Computed values

Crystal; Space group; Case; Functional; Mean atomic volume [A^3/atom]; measured
GaBNP; P3m1, No. 156; -; r2SCAN+D3(BJ)-ATM; 12; -
TaVO4; Cmmm, No. 65; -; SevenNet-l3i5 (machine-learned potential); 12; -
Ac2ZnSn; Fm-3m, No. 225; -0.5% (001) biaxial strain; DFT-r2SCAN; 32; -
Cu3TaAs2I2; Cmm2; -; PET-OMat-S (machine-learned potential); 26; -
GaAl2BP4; Cm; -; DFT-PBE; 18; -
hcp Pt; P63/mmc; -; DFT-PBEsol; 15; Pt (Fm-3m): volume 15.09 Å³/atom (diffraction)
LuSi2NbO8; I-4m2, No. 119; -; DFT-PBE; 11; -
beta1-PdZn; -; -; DFT-PBE; 14; volume 14.06 Å³/atom (diffraction)
ordered Sn0.25Ge0.75; P6_3mc, No. 186; -; GFN1-xTB (tight binding); 26; -
B2 AuCd; Pm-3m; -; PET-OMat-S (machine-learned potential); 20; volume 18.30 Å³/atom (diffraction)
ordered Zr0.75Ti0.25O2; Pm-3m, No. 221; -; DFT-PBEsol; 10; -
NiAs-type RhTe; -; -; DFT-PBE; 21; volume 19.51 Å³/atom (diffraction)